rev-vdW-DF2 predicts that Zn4SnSe4Te in R3m has a lattice parameter a of 4.050 Å, a unit-cell parameter c of 54.69 Å, a mass density of 5.281 g/cm³ and an average nearest-neighbor distance of 2.520 Å.
PBEsol gives rhombohedral ordered SnS₀.₅Se₀.₅ in #166 (R-3m order with 12% unlike pairs) a lattice parameter a of 4.135 Å, a unit-cell parameter c of 80.92 Å, a mass density of 5.795 g/cm³ and an average nearest-neighbor distance of 2.918 Å.
PBEsol gives monoclinic SnWS₅ in #5 a lattice parameter a of 15.17 Å, a cell length b of 7.289 Å, a unit-cell parameter c of 9.580 Å, a mass density of 3.386 g/cm³, an average nearest-neighbor distance of 2.293 Å and a lattice angle β of the conventional cell of 121.0 deg.
PBE predicts that rhombohedral Al₄C₂Ge in #160 (at 4 GPa) has a lattice parameter a of 3.193 Å, a unit-cell parameter c of 33.37 Å, a mass density of 3.458 g/cm³, an average nearest-neighbor distance of 2.112 Å, a shortest Ge–neighbor distance in the first coordination shell of 2.536 Å and a d_max from Ge to its first coordination shell of 2.536 Å.
PBEsol predicts that B20 RuGe in #198 has a lattice parameter a of 4.831 Å, a mass density of 10.23 g/cm³ and an average nearest-neighbor distance of 2.447 Å. Measurements on it find a = 4.85 Å (cubic).
PBEsol gives monoclinic Al₆P₅As in #6 a lattice parameter a of 6.740 Å, a cell length b of 3.895 Å, a unit-cell parameter c of 9.533 Å, a mass density of 2.599 g/cm³, an average nearest-neighbor distance of 2.373 Å and a lattice angle β of the conventional cell of 90.03 deg.
PBE predicts that orthorhombic PdCuSn₈ in #21 has a lattice parameter a of 6.497 Å, a cell length b of 11.83 Å, a unit-cell parameter c of 6.453 Å, a mass density of 7.496 g/cm³, an average nearest-neighbor distance of 2.811 Å and a shortest Cu–neighbor distance in the first coordination shell of 2.797 Å.
PBEsol gives B11 ZrAg in #129 a lattice parameter a of 3.445 Å, a unit-cell parameter c of 6.531 Å, a mass density of 8.529 g/cm³, an average nearest-neighbor distance of 2.877 Å and a smallest separation between any silver atom and another atom of 2.849 Å. When it is measured, a = 3.471, c = 6.603 Å (B11).
PBEsol predicts that monoclinic Mo₅CrN₆ in #12 has a lattice parameter a of 14.60 Å, a cell length b of 2.812 Å, a unit-cell parameter c of 5.559 Å, a mass density of 8.962 g/cm³, an average nearest-neighbor distance of 2.107 Å and a lattice angle β of the conventional cell of 90.00 deg.
PBEsol predicts that Mn3ZnF8 in P-42m has a lattice parameter a of 5.166 Å, a unit-cell parameter c of 5.171 Å, a mass density of 4.598 g/cm³, an average nearest-neighbor distance of 2.056 Å, a shortest Mn–neighbor distance in the first coordination shell of 2.131 Å and a d_max from Mn to its first coordination shell of 2.365 Å.
PBE+D3(BJ) predicts that AuAlCl4 in C2/m (at 4 GPa) has a lattice parameter a of 10.91 Å, a cell length b of 3.360 Å, a unit-cell parameter c of 6.746 Å, a mass density of 5.088 g/cm³, an average nearest-neighbor distance of 2.366 Å and a shortest Al–neighbor distance in the first coordination shell of 2.268 Å.
PBE+D3(BJ) predicts that monoclinic GaB₇N₆P₂ in #8 (at 1.5 GPa) has a lattice parameter a of 25.78 Å, a cell length b of 2.725 Å, a unit-cell parameter c of 4.791 Å, a mass density of 2.887 g/cm³, an average nearest-neighbor distance of 1.535 Å and a mean Ga-site bond distance (CN = 3) of 1.762 Å.
PBE gives orthorhombic Co₃NiSi₈ in #65 (+2% biaxial strain in the (010) plane) a lattice parameter a of 7.736 Å, a cell length b of 10.51 Å, a unit-cell parameter c of 3.872 Å, a mass density of 4.857 g/cm³, an average nearest-neighbor distance of 2.326 Å and a shortest Si–neighbor distance in the first coordination shell of 2.320 Å.
PBE predicts that MnFe3PdNi3 in P4mm (-1% uniaxial strain along [110]) has a lattice parameter a of 2.612 Å, a unit-cell parameter c of 14.31 Å, a mass density of 8.590 g/cm³, an average nearest-neighbor distance of 2.525 Å, a shortest Pd–neighbor distance in the first coordination shell of 2.612 Å and a d_max from Pd to its first coordination shell of 2.746 Å.
PBE predicts that orthorhombic Y₃Mn₂Tl₄Ga₅ in #71 has a lattice parameter a of 4.539 Å, a cell length b of 9.898 Å and a unit-cell parameter c of 13.36 Å.
PBEsol gives rhombohedral ordered Mg₀.₅Zn₀.₅O in #160 a lattice parameter a of 3.231 Å, a unit-cell parameter c of 31.52 Å, a mass density of 4.253 g/cm³ and an average nearest-neighbor distance of 1.972 Å.
PBEsol gives monoclinic InGa₂Sb₃ in #8 a lattice parameter a of 22.99 Å, a cell length b of 4.426 Å, a unit-cell parameter c of 7.642 Å, a mass density of 5.607 g/cm³ and an average nearest-neighbor distance of 2.673 Å.
PBEsol predicts that trigonal PdNi₆Cu₂Sn₃ in #164 (at 1.5 GPa) has a lattice parameter a of 4.180 Å, a unit-cell parameter c of 10.29 Å, a mass density of 10.05 g/cm³, an average nearest-neighbor distance of 2.516 Å, a shortest Ni–neighbor distance in the first coordination shell of 2.492 Å and a d_max from Ni to its first coordination shell of 3.124 Å.
PBEsol predicts that orthorhombic InGa₂PAs₂ in #44 (-1% biaxial strain in the (001) plane) has a lattice parameter a of 3.996 Å, a cell length b of 4.013 Å, a unit-cell parameter c of 17.42 Å, a mass density of 5.172 g/cm³, an average nearest-neighbor distance of 2.439 Å and a shortest Ga–neighbor distance in the first coordination shell of 2.385 Å.
r²SCAN gives ferroelectric orthorhombic zirconium dioxide (-2.4% uniaxial strain along [100]) a lattice parameter a of 5.161 Å, a cell length b of 5.115 Å, a unit-cell parameter c of 5.124 Å, a mass density of 6.051 g/cm³, an average nearest-neighbor distance of 2.074 Å and a shortest Zr–neighbor distance in the first coordination shell of 2.045 Å. Measurements on ZrO2 (Pca21) find a = 5.26, b = 5.068, c = 5.077 Å (diffraction, on the paper's own axes). Measurements on unstrained ZrO2 (phase not stated) find a density of 5.73 g/cm³ (298 K).
rVV10 predicts that orthorhombic chromium sulfur bromide in #59 has a lattice parameter a of 3.571 Å, a cell length b of 4.773 Å, a unit-cell parameter c of 7.928 Å, a mass density of 4.029 g/cm³ and an average nearest-neighbor distance of 2.452 Å. Experimentally, CrSBr (Pmmn) has a = 3.507, b = 4.748, c = 7.934 Å (orthorhombic FeOCl-type, 160 K, Pmnm setting, neutron powder diffraction, on the paper's own axes) and a density of 4.148 g/cm³ (single crystal, 100 K, single-crystal XRD).
PBEsol predicts that orthorhombic ZrVO₄ in #26 (spins ferromagnetic) has a lattice parameter a of 3.845 Å, a cell length b of 9.224 Å, a unit-cell parameter c of 5.893 Å, a mass density of 3.276 g/cm³ and an average nearest-neighbor distance of 1.866 Å.
PBEsol predicts that tetragonal La₂CdGeO₆ in #123 has a lattice parameter a of 4.040 Å, a unit-cell parameter c of 7.956 Å, a mass density of 7.145 g/cm³ and an average nearest-neighbor distance of 2.098 Å.
PBEsol predicts that orthorhombic MnFePtPd in #65 (-1% biaxial strain in the (001) plane) has a lattice parameter a of 7.573 Å, a cell length b of 10.47 Å, a unit-cell parameter c of 2.744 Å, a mass density of 12.59 g/cm³, an average nearest-neighbor distance of 2.579 Å and a shortest Mn–neighbor distance in the first coordination shell of 2.618 Å.
r²SCAN predicts that orthorhombic ordered In₀.₅Ga₀.₅As in #31 has a lattice parameter a of 4.154 Å, a cell length b of 8.347 Å, a unit-cell parameter c of 5.881 Å, a mass density of 5.447 g/cm³ and an average nearest-neighbor distance of 2.495 Å.
PBE predicts that orthorhombic Y₂Re₄SiGeC₂ in #38 (+1.6% biaxial strain in the (001) plane) has a lattice parameter a of 7.494 Å, a cell length b of 4.032 Å, a unit-cell parameter c of 10.75 Å, a mass density of 10.71 g/cm³, an average nearest-neighbor distance of 2.222 Å and a shortest Y–neighbor distance in the first coordination shell of 2.780 Å.
LDA predicts that monoclinic PdPtNi₂O₄ in #12 (-2.4% biaxial strain in the (100) plane) has a lattice parameter a of 12.08 Å, a cell length b of 2.745 Å, a unit-cell parameter c of 4.783 Å, a mass density of 10.20 g/cm³, an average nearest-neighbor distance of 1.909 Å and a shortest Pd–neighbor distance in the first coordination shell of 1.975 Å.
PBEsol gives orthorhombic MnCoNi₂ in #47 (+0.5% uniaxial strain along [001]) a lattice parameter a of 2.463 Å, a cell length b of 3.495 Å, a unit-cell parameter c of 4.965 Å, a mass density of 8.986 g/cm³, an average nearest-neighbor distance of 2.445 Å and a shortest Co–neighbor distance in the first coordination shell of 2.458 Å.
PBEsol predicts that rhombohedral cadmium metagermanate in #167 (+2% biaxial strain in the (0001) plane) has a lattice parameter a of 5.385 Å, a unit-cell parameter c of 12.76 Å, a mass density of 7.247 g/cm³, an average nearest-neighbor distance of 1.997 Å, a shortest O–neighbor distance in the first coordination shell of 1.942 Å and a d_max from O to its first coordination shell of 1.942 Å. In the lab, unstrained CdGeO3 (diopside type, C2/c) shows a density of 5.7 g/cm³ (direct density measurement).
PBE predicts that trigonal HfTiSi₂C₄ in #156 (+3% biaxial strain in the (0001) plane) has a lattice parameter a of 3.354 Å, a unit-cell parameter c of 10.79 Å, a mass density of 5.219 g/cm³, an average nearest-neighbor distance of 1.980 Å, a shortest Si–neighbor distance in the first coordination shell of 1.902 Å and a d_max from Si to its first coordination shell of 2.022 Å.
PBE predicts that tetragonal LaMn₂Si₂ in #139 has a lattice parameter a of 4.010 Å, a unit-cell parameter c of 10.63 Å, a mass density of 5.924 g/cm³ and an average nearest-neighbor distance of 2.537 Å. When LaMn2Si2 (I4/mmm) is measured, a = 4.114, c = 10.611 Å (ThCr2Si2 type, powder, X-ray diffraction).
PBE gives orthorhombic WNb₂VO₈ in #47 a lattice parameter a of 2.905 Å, a cell length b of 6.862 Å, a unit-cell parameter c of 6.912 Å, a mass density of 6.611 g/cm³ and an average nearest-neighbor distance of 2.001 Å.